Computed values

[PET-MAD-S 1.6 (machine-learned potential)] α-CsCl (Pm-3m): volume = 35.5 Å³/atom [experiment: volume = 35.04 Å³/atom (diffraction)]
[DFT-PBEsol] Ga2AlAs3 (P63mc): volume = 22.8 Å³/atom
[PET-OMAD-S (machine-learned potential)] Sc2TaBiN4 (P-6m2, #187): volume = 12.0 Å³/atom
[DFT-PBE] Sr2TiRuO6 (I4/m, #87), +1% equibiaxial strain in (100): volume = 12.4 Å³/atom
[SevenNet-l3i5 (machine-learned potential)] Ga3Al3AsP5 (P1, #1), P = 1 GPa: volume = 21.0 Å³/atom
[DFT-PBE] TiTaRuNi (F-43m), at 2 GPa: volume = 14.7 Å³/atom
[PBE+D3] InAlN2 (P3m1), +0.5% biaxial strain in the (0001) plane: volume = 13.1 Å³/atom
[PBE+D3(BJ)] demicheleite-(Cl) (BiSCl), -4.5% uniaxial deformation along [010]: volume = 24.8 Å³/atom [experiment: unstrained BiSCl (Pnma): volume = 25.33 Å³/atom (diffraction)]
[DFT-PBEsol] TaNbCN (P4/mmm, #123), +2.4% equibiaxial strain in (100): volume = 11.1 Å³/atom
[DFT-PBEsol] Zr2WMo3N6 (P3m1, #156), -2% equibiaxial strain in (11-20): volume = 10.2 Å³/atom
[MACE-MPA-0 (machine-learned potential)] ordered Cd0.5Zn0.5S (Ima2, #46): volume = 23.1 Å³/atom
[PBE+U] Nb2CrO6 (P42/mnm, #136): volume = 11.8 Å³/atom